compound, symmetry, case, method, result, experiment
AuPd, Pm-3m, lattice fixed to that of PdCu, PBEsol, elastic stiffness c44 238.6 GPa; Poisson's ratio (Voigt–Reuss–Hill average) 0.414, -
cubic perovskite yttrium monoaluminate, Pm-3m, -, PBEsol, elastic stiffness c44 148.6 GPa; Poisson's ratio (Voigt–Reuss–Hill average) 0.223; polycrystalline longitudinal elastic wave velocity vl 8.684 km s⁻¹; vt (polycrystal) 5.186 km s⁻¹; Debye temperature ΘD from the average sound velocity 793.4 K, "YAlO3 (Pnma): longitudinal speed of sound = 8.13 km/s (at room temperature, from the elastic moduli and density); YAlO3 (perovskite structure, Pnma): transverse speed of sound = 4.57 km/s (polycrystal)"
WZ aluminium arsenide, -, -, PET-MAD-S 1.6 (machine-learned potential), elastic stiffness c44 31.79 GPa, -
Al4AsP3, P-4m2, -, GFN1-xTB (tight binding), elastic stiffness c44 46.29 GPa; Poisson's ratio (Voigt–Reuss–Hill average) 0.282; calculated Vickers hardness (empirical relation) 5.355 GPa; polycrystalline longitudinal elastic wave velocity vl 6.617 km s⁻¹; vt (polycrystal) 3.647 km s⁻¹; Debye temperature ΘD from the average sound velocity 435.4 K, -
AsBr2CsSn2, P-6m2, -, PBEsol, elastic stiffness c44 19.25 GPa; Poisson's ratio (Voigt–Reuss–Hill average) 0.322; polycrystalline longitudinal elastic wave velocity vl 3.008 km s⁻¹; vt (polycrystal) 1.540 km s⁻¹; Debye temperature ΘD from the average sound velocity 161.3 K, -
NiMo, P4/mmm, -, PET-OMat-S (machine-learned potential), elastic stiffness c44 147.7 GPa; Poisson's ratio (Voigt–Reuss–Hill average) 0.327; polycrystalline longitudinal elastic wave velocity vl 5.964 km s⁻¹; vt (polycrystal) 3.022 km s⁻¹; Debye temperature ΘD from the average sound velocity 427.6 K, -
C2Co3Mg2Ni3, P-4m2, -, MACE-MPA-0 (machine-learned potential), elastic stiffness c44 57.70 GPa, -
Cu, Fm-3m, -, LDA, elastic stiffness c44 114.2 GPa; Poisson's ratio (Voigt–Reuss–Hill average) 0.342; polycrystalline longitudinal elastic wave velocity vl 5.531 km s⁻¹; vt (polycrystal) 2.713 km s⁻¹; Debye temperature ΘD from the average sound velocity 409.1 K, "C44 = 75 GPa (cubic, single crystal, 298 K), Poisson's ratio = 0.36 (>99.95% purity), longitudinal speed of sound = 4760 m/s, or 4.76 km/s (fcc), transverse speed of sound = 2.27 km/s (approximate), Debye temperature = 343 K (compiled low-temperature limit)"
Hf4N5Zr, R-3m, -, MACE-MPA-0 (machine-learned potential), elastic stiffness c44 147.8 GPa; Poisson's ratio (Voigt–Reuss–Hill average) 0.296; polycrystalline longitudinal elastic wave velocity vl 5.989 km s⁻¹; vt (polycrystal) 3.226 km s⁻¹; Debye temperature ΘD from the average sound velocity 471.4 K, -
In4PAs2Sb, P3m1, -, PBEsol, elastic stiffness c44 20.21 GPa; Poisson's ratio (Voigt–Reuss–Hill average) 0.307; calculated Vickers hardness (empirical relation) 3.555 GPa; polycrystalline longitudinal elastic wave velocity vl 3.940 km s⁻¹; vt (polycrystal) 2.079 km s⁻¹; Debye temperature ΘD from the average sound velocity 225.2 K, -
Cu3MgO4, P3m1, -, MACE-MPA-0 (machine-learned potential), elastic stiffness c44 19.59 GPa, -
BaCaO6Sn2, P4/mmm, -, SevenNet-l3i5 (machine-learned potential), elastic stiffness c44 68.00 GPa; Poisson's ratio (Voigt–Reuss–Hill average) 0.262; polycrystalline longitudinal elastic wave velocity vl 6.453 km s⁻¹; vt (polycrystal) 3.664 km s⁻¹; Debye temperature ΘD from the average sound velocity 502.5 K, -